First-principles data

Q: What does DFT (PBEsol) give for PdPtGe2 (space group P21/m, #11) (under uniaxial strain of +3% in the [010] direction)?
A: The volume is 16 Å³ per atom.

Task: estimate the DFT (PBE) result for Sr2NF (space group R-3m).
Answer: electron effective mass 0.33 electron masses

Task: estimate the DFT (LDA) result for Ag4ScMg3 (space group P4/mmm, #123) (ordered P4/mmm structure with 33% unlike-atom pairs).
Answer: calculated band gap 0.0 eV

Task: estimate the DFT (PBE) result for NbTiZrN3 (space group Imm2, #44) (under uniaxial strain of -0.75% in the [100] direction).
Answer: volume 11 Å³ per atom

Q: What does PBE+U give for perovskite CrTlO3?
A: The formation energy is -1.7 eV per atom.

Task: estimate the DFT (PBEsol) result for a nanosheet of hafnium diselenide (uniaxially strained in-plane by +2.4%, normal to a shortest lattice vector) (remark: without LO-TO splitting).
Answer: highest zone-center phonon 222 cm⁻¹

Q: What does DFT (PBEsol) give for Ni2CoFe (space group Pmma, #51)?
A: The longest distance from Co to its first shell of neighbours is 2.469 Å.

Task: estimate the optB88-vdW result for CdCl2-type cadmium(II) bromide.
Answer: bulk modulus 22 GPa

Q: What does PET-OMAD-S (machine-learned potential) give for In3AlN4 (space group Cm) (+1.5% biaxial strain in the (001) plane, other dimensions held)?
A: The energy relative to the unstrained cell is 6.345 meV/atom and the mean in-plane stress, positive in tension is 4.632 GPa.

Q: What does DFT (PBE) give for PdAgCo2 (space group P-6m2, #187) (+1.6% [1-100] uniaxial strain, lateral dimensions fixed)?
A: The magnetic moment is 1.0 μB per atom.

Q: What does DFT (r2SCAN) give for CdCu (space group Pm-3m, #221) ((001) in-plane biaxial strain of +0.5%) (remark: without LO-TO splitting)?
A: The highest zone-center phonon is 162 cm⁻¹.

Q: What does DFT (PBE) give for ordered Sn0.5Ge0.5 (space group P63mc, #186)?
A: The volume is 30 Å³ per atom.

Task: estimate the DFT (PBEsol) result for TaNbO5 (space group P21/m) (+3.6% biaxial strain in the (001) plane).
Answer: calculated band gap 1.5 eV

Q: What does DFT (PBE) give for Ga3P2As (space group Imm2, #44)?
A: The volume is 22 Å³ per atom.

Q: What does PET-OMAD-S (machine-learned potential) give for CaF2-type nickel disilicide (under uniaxial strain of -2% in the [111] direction)?
A: The volume is 13 Å³ per atom.
In the lab, unstrained NiSi2 (Fm-3m) shows a volume of 13.17 Å³/atom (diffraction).

Q: What does DFT (PBEsol) give for ordered CdS0.5Se0.5 (space group Pm, #6) (under uniaxial strain of -1.5% in the [100] direction)?
A: The lattice constant a is 7.196 Å, the lattice constant b is 4.248 Å, the lattice constant c is 13.80 Å, the density is 5.288 g/cm³, the mean distance to the nearest neighbour is 2.550 Å and the shortest distance from Cd to its first shell of neighbours is 2.518 Å.